{"compound": "Ge1 O8 Ti3", "space_group": "P2/m", "system": "temperature: 300, grain: 20", "method": "HSE06", "HSE06 lattice thermal conductivity κ_lat in the c direction at 300 K from the phonon Boltzmann equation [W/mK]": 4.64}
{"compound": "ZrGeO4", "space_group": "I41/a", "method": "r2SCAN", "remark": "without LO-TO splitting", "highest optical phonon frequency at Γ [cm^-1]": 794, "lab value": "highest zone-centre phonon = 802 cm⁻¹ (powder, Raman spectroscopy)"}
{"compound": "intermetallic Sr2Zn2Al", "space_group": "Immm", "method": "r2SCAN", "incompressibility [GPa]": 34}
{"compound": "Cd1 N2 Si1", "space_group": "Pna2_1", "method": "r²SCAN+rVV10", "phonon thermal conductivity κph in the direction where it is highest, from the Boltzmann equation with r2SCAN at 300 K [W/mK]": 29.79}
{"compound": "YAgW2O8 (yttrium silver tungsten oxide)", "space_group": "C2/m", "method": "r²SCAN with independent particles and HSE06's gap, at 589 nm", "birefringence at 589 nm (if below the direct band gap)": 0.051, "refractive index n at 589 nm (below the direct band gap)": 2.17}
{"compound": "KGaTe2", "space_group": "I-42d", "method": "r2SCAN", "r2SCAN electronic dielectric constant": 6.00}
{"compound": "InNb3O9 (indium niobium oxide)", "space_group": "P2_1", "method": "r²SCAN+rVV10", "G-modulus [GPa]": 48, "Young modulus [GPa]": 128}
{"compound": "C2 F6", "space_group": "C2/m", "system": "(110) surface plane", "method": "r²SCAN+rVV10", "surface energy per unit area [J m-2]": 0.09}
{"compound": "CaSmAlO4", "space_group": "I4mm", "method": "r2SCAN", "remark": "4f moments left out", "net magnetization [μB/atom]": 0.00}
{"compound": "HCl phase III", "method": "BSE on r²SCAN", "linear dichroism in Cl K-edge XAS [Mb]": 0.46, "energy of the first Cl K-edge peak below the conduction band minimum (BSE) [eV]": 4.6}
{"compound": "ZrTiN (zirconium titanium nitride)", "space_group": "I4_1md", "method": "r2SCAN", "mass density [g cm⁻³]": 5.79, "E_compound − E_competing phases [meV/atom]": 93, "cohesive energy per atom [eV atom⁻¹]": 6.38, "total DOS at the Fermi energy [per eV per atom]": 0.43}
{"compound": "Mo2Co3Si", "space_group": "P63/mmc", "method": "r²SCAN+rVV10", "mass density [g cm⁻³]": 9.35, "E_compound − E_competing phases [meV/atom]": 27, "cohesive energy per atom [eV atom⁻¹]": 5.50, "total DOS at the Fermi energy [per eV per atom]": 1.02}
{"compound": "Fe7InN2", "space_group": "Fm-3m", "system": "compare: mixture", "method": "RPBE", "GGA-RPBE atomic volume [Å3/atom]": 11.70, "E_form (GGA-RPBE) [eV atom⁻¹]": 0.062, "maximum local magnetic moment (RPBE) [Bohr magnetons]": 3.08}
{"compound": "intermetallic Sc2NiGa8", "space_group": "P4/mmm", "system": "(113) surface plane, without spin polarization", "method": "r2SCAN", "surface energy per unit area [J m-2]": 0.96}
{"compound": "ZnHfO3 (zinc hafnium oxide)", "space_group": "R3c", "method": "r2SCAN", "ΔEf [eV atom⁻¹]": -2.87}
{"compound": "ScRu2B3 (scandium ruthenium boride)", "space_group": "Cmcm", "method": "r2SCAN", "remark": "the magnetic order is undecided", "largest site-resolved magnetic moment [Bohr magnetons]": 0.07, "magnetization [T]": 0.01, "abs(P(EF)) [%]": 45, "energetic preference for ferromagnetism over the lowest-lying alternative ordering [meV per magnetic atom]": 1}
{"compound": "Ti3Ru4Si", "space_group": "R-3m", "method": "r2SCAN", "rms Fermi velocity [10⁵ m/s]": 2.14, "ωp (E ∥ a) [eV]": 0.63, "ωp (E ∥ b) [eV]": 0.63, "ħω_p,c [eV]": 0.59}
{"compound": "Hf4Al2CN", "space_group": "P-3m1", "method": "r2SCAN", "net magnetization [μB/atom]": 0.00}
{"compound": "Ge1 O12 S3 Zn1", "space_group": "R3c", "method": "HSE06", "calculated Eg (direct) [eV]": 4.95}
{"compound": "intermetallic Mo7Tc", "space_group": "Im-3m", "system": "(211) surface plane", "method": "r2SCAN", "surface energy per unit area [J m-2]": 3.10}
{"compound": "intermetallic Nb3Pd", "space_group": "Cmmm", "method": "PBEsol", "mass density [g cm⁻³]": 9.59, "E_compound − E_competing phases [meV/atom]": 16, "total DOS at the Fermi energy [per eV per atom]": 0.81}
{"compound": "Pt", "system": "spin-orbit: if heavy", "method": "Eliashberg theory (on r²SCAN's linear response, with PBEsol's spin-orbit correction)", "ξ_clean (r²SCAN, incl. spin-orbit coupling correction, if any) [nm]": 265, "λ × mean-squared phonon energy [meV²]": 84.5}
{"compound": "intermetallic ThMnCo4", "space_group": "P-6m2", "system": "(30-31) surface plane", "method": "r2SCAN", "surface energy per unit area [J m-2]": 1.97}
{"compound": "Ra5Ta4O15", "space_group": "P-3m1", "method": "HSE06", "net magnetization [μB/atom]": 0.00}